Crystal & Space group & System & experiment & Theory & Volume [Å³/atom] \\
\hline
Pt2Si & I4/mmm & - & volume 15.49 Å³/atom (diffraction) & r2SCAN & 15.4 \\
MoSbBi & I4/mmm & at 1 GPa & - & rVV10 & 25.9 \\
GaBAs$_2$ & R3m & - & - & PBEsol & 18.0 \\
Sn5Pb3O12 & P1 & - & - & PBEsol & 14.6 \\